intermetallic Ti2TaNbCo12 (P4/mmm), +1.6% uniaxial strain along [100]
functional: DFT (PBEsol)
average volume per atom: 11.3 Å³ per atom

lithium vanadium oxide (Li3VO4) (I-42m)
functional: r2SCAN meta-GGA
average volume per atom: 10.5 Å³ per atom
experiment: Li3VO4 (Pmn21): volume = 10.65 Å³/atom (diffraction)

Fe5Pt4Ni (P4/mmm), -1.5% uniaxial strain along [001]
functional: HSE06 hybrid DFT
average volume per atom: 13.7 Å³ per atom

UBiTe (P4/nmm), +2% biaxial strain in the (001) plane
functional: rVV10
average volume per atom: 32.4 Å³ per atom

platinum zinc germanide (Pt2ZnGe2) (P-3m1), at 8 GPa
functional: PET-MAD-S 1.6 (machine-learned potential)
average volume per atom: 16.0 Å³ per atom

intermetallic FeCoNi2 (I4/mmm), +2.4% biaxial strain in the (001) plane
functional: EAM (force field)
average volume per atom: 11.2 Å³ per atom

Sn3SeTe2 (Pmmn)
functional: DFT (PBEsol)
average volume per atom: 29.5 Å³ per atom

strontium calcium bromide (Sr2CaBr6) (C2/m), +0.75% uniaxial strain along [001]
functional: HSE06+D3
average volume per atom: 34.8 Å³ per atom

intermetallic Sc4PtAg3 (P4/mmm)
functional: r2SCAN meta-GGA
average volume per atom: 19.3 Å³ per atom

intermetallic Fe14CoNi (I4/mmm), -1% biaxial strain in the (001) plane
functional: MACE-MPA-0 (machine-learned potential)
average volume per atom: 11.7 Å³ per atom

Sc9Al3O2 (P-3m1)
functional: MACE-MPA-0 (machine-learned potential)
average volume per atom: 18.5 Å³ per atom

NaBiS2 (R-3m), started as P-3m1
functional: DFT-LDA
average volume per atom: 22.8 Å³ per atom

FeB (Cmcm), +1% uniaxial strain along [010]
functional: DFT (PBEsol)
average volume per atom: 7.8 Å³ per atom
experiment: unstrained FeB (Pnma): volume = 8.23 Å³/atom (300 K, diffraction)

CH3N3O2S (P-1)
functional: HSE06+D3(BJ)
average volume per atom: 11.4 Å³ per atom
experiment: volume = 11.45 Å³/atom (120 K, diffraction)

MoMn3Te8 (R-3m)
functional: r2SCAN+rVV10
remark: doubtful
average volume per atom: 27.4 Å³ per atom

titanium zirconium telluride (Ti4ZrTe10) (P-3m1)
functional: rev-vdW-DF2
average volume per atom: 27.1 Å³ per atom

Sc5PdIn4 (P4/mmm)
functional: r2SCAN meta-GGA
average volume per atom: 21.5 Å³ per atom

intermetallic MgZrCoIn (F-43m)
functional: DFT-LDA
average volume per atom: 16.1 Å³ per atom

LiPbSeF (P4/nmm)
functional: PET-MAD-S 1.6 (machine-learned potential)
average volume per atom: 19.3 Å³ per atom

Cd4AsSe2I (Aem2)
functional: DFT (PBEsol)
average volume per atom: 30.2 Å³ per atom

CdLi2GeS4 (I-42m)
functional: PET-MAD-S 1.6 (machine-learned potential)
average volume per atom: 21.1 Å³ per atom
experiment: CdLi2GeS4 (Pmn21): volume = 21.10 Å³/atom (296 K, diffraction)

intermetallic Hf2CoAl3 (P63/mmc)
functional: r2SCAN meta-GGA
average volume per atom: 16.1 Å³ per atom

potassium zinc cobalt hydride (KZnCoH6) (P312)
functional: r2SCAN meta-GGA
average volume per atom: 10.6 Å³ per atom

intermetallic TiNi4Au (F-43m), at 10 GPa
functional: DFT (PBEsol)
average volume per atom: 11.6 Å³ per atom

intermetallic NbRu3 (I4/mmm)
functional: SevenNet-l3i5 (machine-learned potential)
average volume per atom: 15.0 Å³ per atom

C7H5P (Pc), +1% uniaxial strain along [010]
functional: HSE06+D3
average volume per atom: 12.5 Å³ per atom

intermetallic YRu (Pm-3m)
functional: HSE06 hybrid DFT
average volume per atom: 19.4 Å³ per atom

cobalt magnesium aluminum silicide (Co6Mg3Al2Si) (Immm), at 1.5 GPa
functional: r2SCAN meta-GGA
average volume per atom: 11.7 Å³ per atom

Sc2AsSb (R-3m)
functional: r2SCAN meta-GGA
average volume per atom: 22.9 Å³ per atom

AgNCO (P21/m), at 1.5 GPa
functional: SevenNet-l3i5+D3(BJ) (machine-learned potential)
average volume per atom: 13.5 Å³ per atom
experiment: AgNCO (P21/m) at ambient pressure: volume = 14.89 Å³/atom (diffraction)

Si13C (Imm2), at 5 GPa
functional: GAM
average volume per atom: 17.5 Å³ per atom

CO2 (P42/mnm)
functional: PET-MAD-S 1.6+D3(BJ) (machine-learned potential)
average volume per atom: 14.2 Å³ per atom
experiment: CO2 (Pa-3): volume = 14.82 Å³/atom (150 K, diffraction)